| Formula | Space group | Case | experiment | Theory | Remark | Result |
|---|---|---|---|---|---|---|
| rubidium bromide (RbBr) | #225 | in the KBr lattice | - | GLLB-SC | - | hole eff. mass (directional harmonic avg.) 1.440 m₀ |
| ordered W0.5Mo0.5O2 | #8 | under an applied pressure of 4 GPa | - | rev-vdW-DF2 | - | hole eff. mass (directional harmonic avg.) 0.419 m₀ |
| CsLuMn2O6 | P-6m2 | at 6 GPa | - | GGA-PBEsol | - | density of electronic states g(E) within roughly 0.2 eV on either side of the Fermi level 0.353 states/eV per atom; spin polarisation near the Fermi level 64.29 %; maximum atom-resolved spin moment 2.267 μ_B |
| rubidium cobalt arsenide (RbCo2As2) | #139 | - | - | GGA-PBEsol | - | average volume per atom 19.7 Å³/atom |
| zinc tin antimonide (ZnSnSb2) | #122 | +1.2% isotropic strain within the (001) plane | - | SevenNet-0 (machine-learned potential) | - | strain energy per atom 0.974 meV per atom; mean in-plane stress (negative in compression) 0.402 GPa |
| indium gallium aluminum antimonide (InGaAlSb3) | #44 | +1% axial strain in the [001] direction | - | PET-MAD-S 1.6 (machine-learned potential) | without LO-TO splitting | ω_max(Γ) 317 cm^-1 |
| Li-Ni-In compound Li2NiIn | #216 | +1.2% isotropic strain within the (111) plane | - | LDA | - | density of electronic states g(E) within roughly 0.2 eV on either side of the Fermi level 0.452 states/eV per atom; avg. Fermi velocity vF 6.898 10⁵ m/s; strain energy per atom 2.224 meV per atom; mean in-plane stress (negative in compression) 1.985 GPa |
| Cu2AlGaO4 | P-3m1 | - | - | LDA | - | CBM effective mass 0.55 m₀ |
| iridium nickel silicide (IrNi3Si2) | #164 | - | - | GGA-PBE | - | average volume per atom 11.7 Å³/atom |
| CuH4VO4 | #2 | - | - | r2SCAN+rVV10 | - | hole eff. mass (directional harmonic avg.) 2.071 m₀; maximum atom-resolved spin moment 1.552 μ_B |
| TiSSe | - | sheet | - | MACE-MPA-0 (machine-learned potential) | - | average two-dimensional elastic modulus E2D 69.59 N/m |
| ordered NbTe0.75S0.25Se | - | two-dimensional (2D) nanosheet, uniaxial strain of +1.6% parallel to the shortest primitive vector | - | LDA | - | ⟨dNN⟩ 2.564 Å; thickness between the outermost atoms 3.538 Å; shortest center-to-vertex distance in the Se coordination polyhedron 2.552 Å; distance from Se to its farthest first-shell neighbor 2.591 Å; in-plane lateral strain -0.152 % |
| scheelite ThGeO4 | - | -1.5% isotropic strain within the (001) plane | - | GGA-PBEsol | doubtful | hole eff. mass (directional harmonic avg.) 1.519 m₀ |
| sodium lanthanum titanium oxide (Na2La2Ti3O10) | #139 | - | - | r²SCAN | - | CBM effective mass 0.63 m₀ |
| Mg2Zn2S2SeTe | P1 | -3% biaxial strain in the (001) plane, other dimensions held | - | GGA-PBE | - | hole eff. mass (directional harmonic avg.) 0.454 m₀; strain energy per atom 17.48 meV per atom; mean in-plane stress (negative in compression) -3.849 GPa |
| platinum sulfide (PtS2) | - | two-dimensional (2D) nanosheet, in the PtSe2 lattice | - | GGA-PBEsol | - | CBM depth below vacuum 4.83 eV |
| Al-Co-Pt-Ni compound AlCoPtNi | #47 | +1% axial strain in the [001] direction | - | GGA-PBE | - | density of electronic states g(E) within roughly 0.2 eV on either side of the Fermi level 1.001 states/eV per atom; avg. Fermi velocity vF 2.286 10⁵ m/s; spin polarisation near the Fermi level -69.24 %; maximum atom-resolved spin moment 1.360 μ_B |
| MnFeGe2 | P21 | -0.8% uniaxial strain along [100] | - | PET-OMat-S (machine-learned potential) | - | average volume per atom 13.1 Å³/atom |
| GeSb2SeTe3 | - | two-dimensional (2D) nanosheet, uniaxial strain of -0.5% parallel to the shortest primitive vector | - | LDA | - | strain energy per atom 0.181 meV per atom; σ2D (uniaxial, tensile positive) -0.528 N/m |
| yttrium vanadium oxide (YVO3) | #221 | - | YVO3 (distorted perovskite, below 71 K, Pnma): ordered moment 1.6 μB (for V, neutron scattering) | GGA-PBE | not the ground state | density of electronic states g(E) within roughly 0.2 eV on either side of the Fermi level 0.653 states/eV per atom; spin polarisation near the Fermi level 45.23 %; maximum atom-resolved spin moment 0.756 μ_B; Voigt–Reuss–Hill shear modulus 49.92 GPa; E_VRH 133.5 GPa; C11 221.4 GPa |
| ordered In0.5Ga0.5P0.5As0.5 | #156 | -2.4% isotropic strain within the (0001) plane | - | GGA-PBEsol | - | out-of-plane strain normal to (0001) 1.174 % |
| A-type Gd2O3 | - | -3% axial strain in the [11-20] direction | unstrained Gd2O3 (Ia-3): volume 15.70 Å³/atom (diffraction) | MACE-MPA-0+D3(BJ) (machine-learned potential) | - | average volume per atom 14.1 Å³/atom |
| MnP-type NiSi | #62 | +2% isotropic strain within the (001) plane | unstrained NiSi (Pnma): volume 12.10 Å³/atom (diffraction) | GGA-PBE | - | average volume per atom 12.5 Å³/atom |
| Au | - | - | shear modulus 27 GPa, Young's modulus 74.5 GPa (fcc), C11 192.5 GPa (fcc, single crystal, 300 K), C12 163.1 GPa (single crystal, 300 K, adiabatic) | GGA-PBE | - | density of electronic states g(E) within roughly 0.2 eV on either side of the Fermi level 0.294 states/eV per atom; avg. Fermi velocity vF 13.18 10⁵ m/s; Voigt–Reuss–Hill shear modulus 18.81 GPa; E_VRH 54.07 GPa; C11 157.2 GPa; C12 135.3 GPa |